Simulation summary

MgOs2O6 in P42/mnm by r2SCAN -> formation energy -1.58 eV atom⁻¹
MnO in #119 by r2SCAN -> formation energy -1.92 eV atom⁻¹ [lab value: MnO (Fm-3m): formation enthalpy -385.2 kJ/mol (powder, tabulated thermochemical value)]
BaNiO3 in #166 by HSE06 -> formation energy -1.66 eV atom⁻¹
PbYBiZrO6 in R3 by r²SCAN+rVV10 -> formation energy -2.67 eV atom⁻¹
gaudefroyite (Ca4Mn3O3(BO3)3(CO3)) by r²SCAN+U -> formation energy -2.72 eV atom⁻¹
Pd4SnAs in #62 by r2SCAN -> formation energy -0.46 eV atom⁻¹
ZrSnSi2Se6 in #5 by r²SCAN+rVV10 -> formation energy -0.76 eV atom⁻¹
Ag3PSe4 in #8, no spin by r²SCAN+rVV10 -> formation energy -0.13 eV atom⁻¹
Pt16Sn16S15 in #1 by r2SCAN -> formation energy -0.61 eV atom⁻¹
6H-GaN by r2SCAN -> formation energy -0.65 eV atom⁻¹
NaVO3 in #161 by r2SCAN -> formation energy -2.44 eV atom⁻¹ [lab value: NaVO3 (monoclinic, C2/c): formation enthalpy -1191.6 kJ/mol (298 K)]
ScAl4N5 in #160 by HSE06 -> formation energy -1.46 eV atom⁻¹
Ba2CuTe4 in P-4m2 by r2SCAN -> formation energy -1.22 eV atom⁻¹
Hf5OsGe3 in #193 by PBEsol -> formation energy -0.54 eV atom⁻¹
Pt3Hf4SnS16 in #166 by r²SCAN+rVV10 -> formation energy -1.13 eV atom⁻¹
Ga4Hf3Te8 in #166 by HSE06 -> formation energy -0.55 eV atom⁻¹
PtSiS in #198 by optB86b-vdW -> formation energy -0.74 eV atom⁻¹
CdZnI4 in P-43n by r2SCAN -> formation energy -0.70 eV atom⁻¹
TaWC2 in P63/mmc by r2SCAN -> formation energy -0.24 eV atom⁻¹
MoSiP2S in P3m1 by r²SCAN+rVV10 -> formation energy -0.51 eV atom⁻¹
Ti8ON4 in #115 by r2SCAN -> formation energy -1.70 eV atom⁻¹
Cu2Ge3As2Te2 in #44 by r²SCAN+rVV10 -> formation energy -0.06 eV atom⁻¹
Mn2Co4AlSn in #166 by r2SCAN -> formation energy -0.23 eV atom⁻¹
Sc2MgB6 in #55 by r2SCAN -> formation energy -0.61 eV atom⁻¹